orthorhombic CoNi$_4$Si$_{10}$ (Immm), +1% uniaxial strain along [001] by DFT-PBE → DOS within ~0.4 eV of E$_F$ 0.238 states/eV per atom, energy relative to the unstrained structure 0.585 meV/atom, uniaxial stress (tension positive) 1.536 GPa
monoclinic HfTa$_2$C$_3$ (P2/m) by optB88-vdW → DOS within ~0.4 eV of E$_F$ 0.283 states/eV per atom
monoclinic HfTaNb$_5$N$_7$ (Cm) by DFT-PBE → DOS within ~0.4 eV of E$_F$ 0.350 states/eV per atom
Y5AsSe3Te3 (P3m1) by PBE+D3(BJ) → DOS within ~0.4 eV of E$_F$ 0.585 states/eV per atom
monoclinic TiTaSi$_4$ (C2/m) by rSCAN → DOS within ~0.4 eV of E$_F$ 0.379 states/eV per atom
hexagonal HfZr$_2$N$_3$ (P-6m2), +1% biaxial strain in the (0001) plane by RPBE → DOS within ~0.4 eV of E$_F$ 0.243 states/eV per atom
Zr4AlN3 (P63/mmc) by LAK → DOS within ~0.4 eV of E$_F$ 0.256 states/eV per atom
tetragonal ZrTi$_3$Nb$_2$N$_6$ (P4/mmm), +4.5% uniaxial strain along [100] by DFT-PBEsol → DOS within ~0.4 eV of E$_F$ 0.453 states/eV per atom, energy relative to the unstrained structure 23.96 meV/atom, uniaxial stress (tension positive) 16.67 GPa
Nb4AlC3 (P63/mmc) by DFT-PBE → DOS within ~0.4 eV of E$_F$ 0.297 states/eV per atom
hexagonal SbVS$_4$ (P-6m2), no spin by PBE+D3(BJ) (remark: doubtful) → DOS within ~0.4 eV of E$_F$ 0.609 states/eV per atom
tetragonal SrV$_2$C$_2$ (P4mm), spins alternating (100) planes by DFT-PBE → DOS within ~0.4 eV of E$_F$ 0.733 states/eV per atom, largest on-site spin moment 0.000 Bohr magnetons, relative energy vs. FM start 2.45 meV per V atom
C14 Laves phase TiFe$_2$ (P6$_3$/mmc), -2.4% biaxial strain in the (0001) plane, other dimensions held by RPBE (remark: doubtful) → DOS within ~0.4 eV of E$_F$ 1.109 states/eV per atom, spin polarization around the Fermi energy -8.88 %, largest on-site spin moment 1.714 Bohr magnetons, energy relative to the unstrained structure 16.94 meV/atom, direction-averaged in-plane stress σ$_{ip}$ (positive for tension) -8.386 GPa [experiment: TiFe2 (P63/mmc): ordered moment 1.4 μB (for Fe, the largest, on the 6h site, at 4 K)]
orthorhombic Fe$_3$Co$_4$Ni$_5$ (Pmm2), +5.4% shear strain between [001] and [010] by DFT-PBE → DOS within ~0.4 eV of E$_F$ 0.863 states/eV per atom, spin polarization around the Fermi energy -44.45 %, largest on-site spin moment 2.738 Bohr magnetons
B2NSb (Amm2), on the lattice of B2NAs by DFT (LDA) → DOS within ~0.4 eV of E$_F$ 0.180 states/eV per atom
Mo3ReS5Se3 (P3m1), (0001) biaxial strain, ε = +1.6% by PBE+D3(BJ) (remark: doubtful) → DOS within ~0.4 eV of E$_F$ 0.245 states/eV per atom, spin polarization around the Fermi energy 15.46 %
orthorhombic MnCoSi (Pnma) by DFT-PBEsol → DOS within ~0.4 eV of E$_F$ 0.702 states/eV per atom, spin polarization around the Fermi energy -21.01 %, largest on-site spin moment 2.754 Bohr magnetons [experiment: ordered moment 2.6 μB (TiNiSi type, for Mn)]